Simulation summary

Compound, Space group, Case, experiment, Functional, Remark, Result
Pb5SnS2Te4, Pm, -, -, PBEsol, without LO-TO splitting, maximum zone-center phonon frequency (no LO-TO splitting) 176 cm⁻¹
AlBNP, Pmc21, -1.5% biaxial strain in the (100) plane, -, GW (G0W0@r2SCAN), -, theoretical bandgap energy 1.73 eV
In2PAs, P-4m2, -, -, PBEsol, -, isotropic shear modulus μ (Hill approximation) 28.61 GPa; Young's modulus E in the Hill approximation 74.14 GPa; elastic stiffness coefficient c11 105.0 GPa; elastic stiffness coefficient c12 29.38 GPa; elastic stiffness coefficient c13 47.82 GPa; elastic stiffness coefficient c33 83.95 GPa
Na3ReO4, I-42m, -, -, r2SCAN+D3(BJ), -, lowest ω_opt(Γ) (< 0 if imaginary) 118.3 cm⁻¹; average ε∞ 3.189; direction-averaged n(0) 1.786; refractive index difference ne − no -0.098
AgZnGaAl2, I4mm, on the lattice of MgZnGaAl2, -, HSE06, -, theoretical bandgap energy 0.00 eV
Mg2SiSe4, I-42m, -, -, PBEsol, -, ε(0) 7.9
Y3O4Br, P4/mmm, -, -, optB86b-vdW, -, direction-averaged hole mass mh (harmonic mean) 1.156 mₑ
MgS, Pmmn, -, MgS (Fm-3m): volume = 17.61 Å³/atom (diffraction), LDA, -, cell volume per atom 23.5 Å^3/atom
K2ThCu2S4, C2/m, at 4.5 GPa, "K2ThCu2S4 (C2/m) at ambient pressure: optical gap = 2.17 eV (at an unstated temperature, by optical spectroscopy)", HISS, -, theoretical bandgap energy 2.18 eV
KAg2CuO2, I4/mmm, -, -, PBEsol, -, cell volume per atom 16.2 Å^3/atom
Ag2CuSbS4, I-42m, -, -, PET-OMAD-S (machine-learned potential), -, elastic stiffness coefficient c44 24.38 GPa; Poisson's ratio (Hill) 0.381; longitudinal wave speed cL in a polycrystal 4.133 km/s; vt (polycrystal) 1.812 km/s; Debye temperature from elastic constants 218.6 K
K2HgBr3Cl, Cm, -, -, r2SCAN, without LO-TO splitting, maximum zone-center phonon frequency (no LO-TO splitting) 246 cm⁻¹
In2Te3, I41md, -, In2Te3 (F-43m): formation enthalpy = -47 kcal/mol (298 K), PBEsol, -, ΔEf -0.23 eV/atom
Zr3Hf2NbN6, P3m1, at the lattice parameters of Zr3Ti2NbN6, -, HSE06, -, theoretical bandgap energy 0.00 eV
LaAlH6, Fm-3m, -, -, PBEsol+SOC, -, ΔEf -0.06 eV/atom
Hf3Ru6In2Ga, Immm, -, -, PBEsol+DMFT, -, largest screened d-shell local moment in the paramagnetic phase 0.138 μ_B; largest instantaneous d-shell magnetic moment 1.459 μ_B; mass enhancement m*/m 1.145
NbZrTi2N4, Pmm2, -, -, r2SCAN, -, ΔEf -1.67 eV/atom
orthorhombic Sb2S3, -, under biaxial strain of +4.5% in the (001) plane, "unstrained Sb2S3 (Pnma): smallest direct gap = 1.72 eV (single crystal, optical absorption)", r2SCAN50, "doubtful: the step to a band edge, which was taken from another method's bands, may not hold here", theoretical smallest direct gap 3.660 eV
LaCuSnS3, Ama2, -, -, PET-OMat-S (machine-learned potential), -, lowest ω_opt(Γ) (< 0 if imaginary) 36.40 cm⁻¹
Ba2YAuO6, Fm-3m, -, -, PBEsol, doubtful, me* 0.48 mₑ
FeCo2Pt, P4/mmm, -, -, PBEsol, -, elastic stiffness coefficient c12 181.7 GPa; elastic stiffness coefficient c13 182.2 GPa; elastic stiffness coefficient c33 303.6 GPa; elastic stiffness coefficient c44 166.1 GPa; max. atomic spin moment ms 2.774 μ_B; Poisson's ratio (Hill) 0.287
AlAsO4, Cmmm, -, AlAsO4 (P3121): formation enthalpy = -1431.1 kJ/mol (298.15 K), SevenNet-l3i5 (machine-learned potential), -, ΔEf -1.94 eV/atom
ZrO2, P4_2/nmc, shear strain of +3% between the [100] and [001] directions, "unstrained ZrO2 (tetragonal, P42/nmc): band gap = 5.8 eV", HSE06, -, theoretical bandgap energy 5.69 eV
CsH2I, Pmmn, -, -, r2SCAN+D4, -, ΔEf -0.96 eV/atom
La6MnZnN2, I4/mmm, under biaxial strain of +1.2% in the (110) plane, -, HSE06, doubtful, elastic strain energy 2.135 meV per atom; half-trace of the in-plane stress tensor (compression negative) 1.048 GPa
Ti2Al3Ag3, Pm, -, -, PBEsol+SOC, "doubtful: the cells may differ in a second way, such as a distortion that only some of them made, so their differences needn't come from the stated change", density of states within about 0.4 eV of the Fermi energy 0.587 states/eV per atom
Al3GaSnAs2Se, Cm, -, -, PET-MAD-S 1.6 (machine-learned potential), -, ΔEf -0.40 eV/atom
hexagonal CrSi2, -, "-3.6% strain along the [0001] axis, no transverse cell relaxation", -, MS1, -, elastic strain energy 23.50 meV per atom; stress along the uniaxial loading direction (positive for tension) -18.88 GPa
LiNbO3-type ZnSnO3, -, under biaxial strain of +2% in the (11-20) plane, unstrained ZnSnO3 (R3c): band gap = 3.4 eV, Hartree-Fock, -, theoretical bandgap energy 11.88 eV
In2AlNSb2, P3m1, at 6 GPa, -, r2SCAN+rVV10, -, cell volume per atom 23.6 Å^3/atom
InGa3AlSb5, R3m, under biaxial strain of -2% in the (0001) plane, -, r2SCAN, -, elastic strain energy 9.026 meV per atom; half-trace of the in-plane stress tensor (compression negative) -2.476 GPa
AgGaCl3Br, P1, -, -, HSE06, -, theoretical smallest direct gap 4.641 eV